Computed values

crystal  space group  experiment  theory  result
AuCu3-type Tl3Tb  -  volume 25.61 Å³/atom (diffraction)  PBEsol, at 300 K with vibrations  V(300 K) from PBEsol including phonons 25.98 Å^3/atom
K4ZnP2  R-3m  -  an independent-particle absorption spectrum (r2SCAN+rVV10, shifted to HSE06's gap)  high-frequency dielectric constant ε∞ in the independent-particle approximation 4.82; difference in optical absorption threshold between polarizations 0.17 eV; calculated offset of the absorption edge above Eg 0.79 eV
tetragonal Al4Ir3Rh  P4/mmm  -  DFT (r2SCAN)  E_hull (compound itself excluded from the hull) -1 meV/atom; DOS at EF 0.24 per eV per atom
NOF3  P63mc  -  r2SCAN+D4  volumetric mass density 2.03 g/cm3; E_hull (compound itself excluded from the hull) -124 meV/atom